Crystal & Symmetry & System & Theory & Remark & Result & measured \\
\hline
Cu$_{2}$Ga$_{2}$STe$_{3}$ & C2 & [100]–[010] shear strain: +5.4% & HSE & - & calculated E$_{gap}$ 1.3 eV & - \\
Lu$_{3}$AuO$_{6}$ & P-1 & - & GGA-PBEsol & - & elastic-constant Debye temperature T$_{D}$ 369.8 K & - \\
Al$_{2}$PSb & P-4m2 & under biaxial strain of +2% in the (110) plane, other dimensions fixed & r²SCAN & - & mean nearest-neighbour (NN) spacing 2.511 Å; minimum first-shell coordination distance d$_{min}$ of P 2.464 Å; d$_{max}$ from P to its first coordination shell 2.464 Å & - \\
In$_{3}$GaTe$_{2}$SeS & Cm & [001]–[010] shear strain: +6.75% & rVV10 & - & energy relative to the unstrained structure 9.027 meV/atom; σ$_{shear}$ 1.318 GPa & - \\
molybdenum trisulfide & Imma & - & CHGNet 0.3.0 (machine-learned potential) & - & softest optical mode frequency at q = 0 (negative if unstable) -187.1 cm-1 & - \\
TaNbPt$_{2}$Au$_{8}$ & C2/m & - & SG4 & - & V/N 17 Å3/atom & - \\
CuAlCOCl$_{4}$ & P-1 & +1% uniaxial deformation along [100] & ωB97X & doubtful: the cell may not be fully relaxed & calculated minimum direct energy gap 10.85 eV & - \\
CdZn$_{2}$S$_{3}$ & P3m1 & +0.8% biaxial strain parallel to (11-20) & PBE0@PBE & - & calculated E$_{gap}$ 3.2 eV & - \\
ReMoB$_{2}$ & Amm2 & - & HSEsol & - & V/N 10 Å3/atom & - \\
rock-salt strontium oxide & Fm-3m & +1.5% uniaxial deformation along [001] & LDA & - & V/N 16 Å3/atom & unstrained SrO (Fm-3m): volume 14.99 Å³/atom (diffraction) \\
MgMnCr4Se8 & F-43m & - & r²SCAN & - & electron band mass 0.58 m0 & - \\
M'-lutetium tantalate & - & -1.2% biaxial strain parallel to (100) & r²SCAN & without LO-TO splitting & highest optical phonon frequency at Γ 823 cm-1 & - \\
InAlP$_{2}$ & P-4m2 & +1.5% biaxial strain parallel to (110) & r²SCAN & - & lattice constant a 4.013 Å; lattice parameter c 5.775 Å; density 3.640 g/cm3; mean nearest-neighbour (NN) spacing 2.436 Å; minimum first-shell coordination distance d$_{min}$ of Al 2.399 Å; d$_{max}$ from Al to its first coordination shell 2.399 Å & - \\
ScKTe$_{2}$ & R3m & - & GGA-PBEsol & - & softest optical mode frequency at q = 0 (negative if unstable) 57.84 cm-1 & - \\
arsenic sulfoiodide & C2/m & - & rVV10 & - & heat of formation -0.4 eV/atom & - \\
YHfN2 & R-3m & - & r²SCAN & without LO-TO splitting & highest optical phonon frequency at Γ 561 cm-1 & - \\
Al$_{5}$P$_{3}$Sb$_{2}$ & R3m & - & r²SCAN+D3(BJ) & - & electron band mass 0.35 m0 & - \\
YCrF$_{6}$ & R-3 & -3% biaxial strain parallel to (0001) & PBE0 & - & maximum local spin moment 2.576 Bohr magnetons; energy relative to the unstrained structure 2.309 meV/atom; avg. in-plane stress (+ = tension) -0.568 GPa & - \\
CsBe4P2As & P4/mmm & - & PBEsol+D3(BJ) & - & V/N 17 Å3/atom & - \\
TaMnRu2 & P4/mmm & - & optB86b-vdW & - & magnetic moment 1.0 μB/atom & - \\
BaMg$_{3}$Se$_{4}$ & Pm-3m & - & GGA-PBEsol & - & orientationally averaged effective hole mass (harmonic average) 0.300 m0; arithmetic mean of the Voigt and Reuss shear moduli 31.03 GPa; VRH Young's modulus 77.89 GPa; maximum zone-centre vibrational frequency of the computational cell 237.2 cm-1; Poisson's ratio (Hill) 0.255; polycrystalline longitudinal elastic wave velocity v$_{l}$ 4.671 km s⁻¹ & - \\
Sr2PtRh3 & R-3m & - & HSE & - & softest optical mode frequency at q = 0 (negative if unstable) 100.7 cm-1 & - \\
MgCu2SiS2Te2 & C2 & - & GGA-PBEsol & - & electron band mass 0.16 m0 & - \\
Li$_{2}$InGaSe$_{4}$ & I-4 & - & evGW0@r²SCAN & - & calculated E$_{gap}$ 3.5 eV & - \\